r²SCAN with spin-orbit coupling, by independent particles and with the shift to HSE06's gap run on NaI (space group Fm-3m), on the r2SCAN+rVV10 structure finished: optical permittivity ε_opt = 3.42 [experimental value: electronic permittivity = 2.93]
PBE run on K2Mo2O7 (space group No. 2) finished: optical permittivity ε_opt = 3.13
r²SCAN+D3 run on ZrSiO4 (space group No. 141) finished: optical permittivity ε_opt = 3.87 [experimental value: electronic permittivity = 3.84 (zircon, above 10^12 Hz)]
HSE06 run on CdCl2-type CoCl2, on the r2SCAN+rVV10 structure (remark: on the structure from r²SCAN+rVV10) finished: optical permittivity ε_opt = 3.44
r2SCAN run on Na2WO4 (space group No. 227) finished: optical permittivity ε_opt = 2.72
PBE+D3 run on triclinic Ag2Mo2O7 finished: optical permittivity ε_opt = 6.09
PBEsol+U run on rutile-type MnF2 (remark: on the crystal relaxed again in that, with a U of 3.9 eV on Mn) finished: optical permittivity ε_opt = 2.48 [experimental value: electronic permittivity = 2.25 (rutile, single crystal, along c, infrared reflectivity)]
BLYP run on kyawthuite (BiSbO4) finished: optical permittivity ε_opt = 5.54
PBE run on scheelite-type LiGdF4 finished: optical permittivity ε_opt = 2.42
PBE+D3 run on BiCu3O2(SeO3)2Cl francisite finished: optical permittivity ε_opt = 6.73
r²SCAN0 run on rock-salt NaBr (space group No. 225) finished: optical permittivity ε_opt = 2.64 [experimental value: electronic permittivity = 2.6 (table mostly at 300 K)]
BLYP run on chalcopyrite ZnGeP2 (space group I-42d) finished: optical permittivity ε_opt = 13.2 [experimental value: electronic permittivity = 10.07 (chalcopyrite)]
r²SCAN with independent particles and HSE06's gap run on rock-salt AgCl (space group Fm-3m), on the r2SCAN structure finished: optical permittivity ε_opt = 4.28 [experimental value: electronic permittivity = 4.04 (square of refractive index)]
RPBE run on zinc-blende AlAs finished: optical permittivity ε_opt = 9.40 [experimental value: electronic permittivity = 8.16 (300 K)]
r²SCANh run on stibiocolumbite (NbSbO4) finished: optical permittivity ε_opt = 5.27
PBEsol run on altaite (PbTe) finished: optical permittivity ε_opt = 30.4 [experimental value: electronic permittivity = 32.8 (NaCl type, 300 K)]